DFT (PBEsol) run on NbWMo (P3m1), at 16 GPa finished: DOS within ~0.2 eV of EF = 0.461 states/eV per atom, avg. Fermi velocity vF = 8.619 10⁵ m/s, H − H(C2/m) = -6.70 meV atom⁻¹
DFT (PBEsol) run on Zr4TiN5 (C2/m) finished: atomic volume = 13.3 Å^3/atom
EAM (force field) run on FeCoNi (Pnma) finished: bulk modulus B0 = 153 GPa; vs experiment: FeCoNi (alloy, Fm-3m): bulk modulus 177 GPa (from single-crystal sound velocities)
WC run on TiRuPt2Si5 (P3m1) (remark: doubtful: it includes the strain energy of another functional's geometry) finished: formation energy = -0.57 eV atom⁻¹